| crystal | symmetry | system | method | conduction band minimum below the vacuum level [eV] | expt. |
|---|---|---|---|---|---|
| YAgSe2(11-20) slab | P-3m1 | 16.1-Å-thick slab | HISS | 3.42 | - |
| BaTiS4 | C2/c | (001) surface, 11.1 Å film | DFT (r2SCAN) | 3.90 | - |
| BaCrO4 (barium chromate) | Cmcm | (001) surface plane, 11.9-Å-thick slab | hybrid DFT (HSE06) | 3.85 | - |
| YTaO4 (yttrium tantalate) | I41md | (110) surface plane, 4.9-Å-thick slab | hybrid DFT (HSE06) | 2.76 | - |
| CsMnVCl6 | P312 | (11-20) surface, 9.5 Å film | DFT (r2SCAN) | 5.64 | - |
| GeSe | R-3m | sheet, 2 layers | TPSS | 3.95 | GeSe (Pnma): electron affinity 4.27 eV (ionisation energy less the band gap) |
| Tl2HgSnTe4(100) slab | I-42m | 8.4-Å-thick slab | hybrid DFT (HSE06) | 4.07 | - |
| ZrBrCl | - | neutral Zr monovacancy in a sheet, 36-atom supercell | DFT (PBEsol) | 4.33 | - |
| Cu2ZnBr4(101) slab | I-42m | 14.9-Å-thick slab | DFT (r2SCAN) | 3.67 | - |
| RhSbO4 | P21/c | (010) surface, 9.2 Å film | BLYP | 5.67 | - |
| Hg3SeTe2(010) slab | Imm2 | 6.8-Å-thick slab | DFT (r2SCAN) | 4.21 | - |
| Li5NBr2 | Immm | (010) surface, 6.0 Å film | DFT (PBEsol) | 2.17 | - |